Simulation summary

1. double perovskite La2MgTiO6: r2SCAN+D4 total (electronic + ionic) dielectric constant 31.3; vs experiment: static permittivity 27.6 (powder, microwave resonator)
2. T′-Nd2CuO4 [I4/mmm]: rVV10 (remark: 4f moments left out) μ_spin(Cu) 0.07 μB; vs experiment: ordered moment 0.46 μB (for Cu, at a low temperature, by neutron scattering)
3. Ge-I: r2SCAN maximum Gamma-point phonon wavenumber with the LO-TO correction 297 1/cm; vs experiment: zone-centre LO phonon 301 cm⁻¹ (diamond, 298 K)
4. cubic Sc2O3: PBE+D3 length of lattice vector a 9.828 Å; vs experiment: a = 9.81 Å (body-centred cubic)
5. monoclinic B2S3 [P2_1/c]: revTPSS (remark: it relaxed far from the starting structure) length of lattice vector a 6.520 Å, cell parameter along the b axis 10.908 Å, c 18.996 Å, ∠(a, c) 83.12 degrees
6. Ta2AlC MAX phase [P6_3/mmc]: SCAN elastic constant C33 342 GPa, elastic constant C44 160 GPa, elastic constant C66 113 GPa
7. NdAlGe (neodymium aluminum germanide) [I4_1md]: PBEsol volume 21.6 Å^3/atom
8. rutile RuO2: B3LYP calculated band gap 0.80 eV; vs experiment: band gap 0 eV (a metal, no gap)
9. CsAg5Te3 (cesium silver telluride) [P4_2/mnm]: HSE06+D3 calculated band gap 0.56 eV
10. LuCd4O(BO3)3 [Cm]: vdW-DF3-opt2 calculated min. direct gap 2.14 eV
11. PbCl2-type SnCl2: r2SCAN calculated min. direct gap 3.57 eV; vs experiment: band gap 3.9 eV
12. pyrite-type SiAs2 [Pa-3]: SCAN volume 18.2 Å^3/atom; vs experiment: volume 18.21 Å³/atom (diffraction)
13. EuF2 [Fm-3m]: B3LYP (remark: in its own antiferromagnetic order) magnetic moment 0.00 μ_B/atom
14. Ti2SnC MAX phase: LAK volume 15.3 Å^3/atom
15. rhombohedral Bi2Se3 [R-3m]: rVV10 effective isotropic shear modulus μ 21.3 GPa, E (polycrystalline average) 53.7 GPa, isotropic Poisson's ratio 0.263, elastic constant C11 80.8 GPa, elastic constant C12 24.0 GPa, elastic constant C13 24.6 GPa; vs experiment: Bi2Se3 (R-3m): Young's modulus 70 GPa (film, on c-plane sapphire, approximate, Berkovich nanoindentation)
16. braunite Mn7SiO12: r2SCAN+U, Reuss's bound at 300 K compression modulus 174 GPa
17. NaLuS2 [R-3m]: HSEsol calculated band gap 3.12 eV
18. KVO3 (potassium vanadium oxide) [Pbcm]: HSE06+D3 formation energy from the elements -2.40 eV per atom; vs experiment: formation enthalpy -1170 kJ/mol (orthorhombic)
19. ferroelectric Sn2P2S6: MS2 volume 23.8 Å^3/atom; vs experiment: volume 22.86 Å³/atom (diffraction)
20. CsIO3 [R3m], r2SCAN-optimized structure: LC-ωPBE calculated min. direct gap 9.44 eV; vs experiment: band gap 4.2 eV (powder)
21. rock-salt NaCl [Fm-3m]: BEEF-vdW formation energy from the elements -1.98 eV per atom; vs experiment: formation enthalpy -411 kJ/mol (298 K, bomb calorimetry)
22. B1 NaBr, r2SCAN+rVV10 optimized structure: PBE0 calculated band gap 6.19 eV; vs experiment: band gap 7.4 eV
23. L21 Ni2TiSn: PBE length of lattice vector a 6.127 Å; vs experiment: a = 6.089 Å (diffraction)
24. alpha-Li2IrO3 [C2/m]: PBE0 formation energy from the elements -1.44 eV per atom